DFT results

With PET-OMAD-S (machine-learned potential), we obtain for hafnium vanadium nitride (HfV2N2) [Immm] a volume per atom of 11.4 Å³ per atom. Calculations on XeF2 [Fm-3m] with rVV10 yield a volume per atom of 20.4 Å³ per atom. Calculations on the W-Ir-Pt-Ag compound W4Ir2PtAg [Pmm2] (under biaxial strain of +1% in the (001) plane) with PET-MAD-S 1.6 (machine-learned potential) yield a volume per atom of 15.4 Å³ per atom. Calculations on the Ca-Au-Ga-Sn compound Ca2Au2GaSn3 [Cm] (under 0.5 GPa pressure) with hybrid DFT (HSE06) yield a volume per atom of 23.4 Å³ per atom. Calculations on Fr3CsBrCl3 [Amm2] with DFT (r2SCAN) yield a volume per atom of 46.5 Å³ per atom. Calculations on the Re-Ir-Co compound Re6IrCo [P4/mmm] with DFT (r2SCAN) yield a volume per atom of 14.1 Å³ per atom. Calculations on In4Al2P5As [P3m1] (under biaxial strain of +0.8% in the (0001) plane) with PET-OMAD-S (machine-learned potential) yield a volume per atom of 24.4 Å³ per atom. Calculations on the Au-Pd-In compound AuPd4In [Cmmm] with DFT (PBEsol) yield a volume per atom of 15.7 Å³ per atom. Calculations on barium tin oxide (BaSnO3) [R-3] (under 10 GPa pressure) with vdW-DF2 yield a volume per atom of 15.9 Å³ per atom. Experiment gives BaSnO3 (Pm-3m) at ambient pressure a volume of 13.87 Å³/atom (diffraction). With r2SCAN+D4, we obtain for C6H3F3 [C2/c] (at 3 GPa) a volume per atom of 9.1 Å³ per atom. As measured, C6H3F3 (C2/c) at ambient pressure has a volume of 11.65 Å³/atom (233 K, diffraction). With DFT (PBEsol), we obtain for BaMg3Ge8O20 [Pm] a volume per atom of 10.7 Å³ per atom. Calculations on Cs2SiF6 [Fm-3m] with DFT (r2SCAN) yield a volume per atom of 19.5 Å³ per atom. In experiments on it, the volume is 19.52 Å³/atom (diffraction). With DFT (r2SCAN), we obtain for Ge4Si5C3 [P3m1] (under biaxial strain of +1.6% in the (0001) plane) a volume per atom of 16.3 Å³ per atom. Calculations on the Ti-Cu-Ga compound TiCu2Ga5 [I4/mmm] (under biaxial strain of +0.5% in the (001) plane) with PET-OMAD-S (machine-learned potential) yield a volume per atom of 14.2 Å³ per atom. Calculations on ordered TiSe0.5S0.5 [P-3m1] with r2SCAN+rVV10 yield a volume per atom of 15.8 Å³ per atom. With DFT (PBEsol), we obtain for GaFe [Pm-3m] a volume per atom of 11.6 Å³ per atom. Experimentally, GaFe (R-3m) has a volume of 13.33 Å³/atom (diffraction).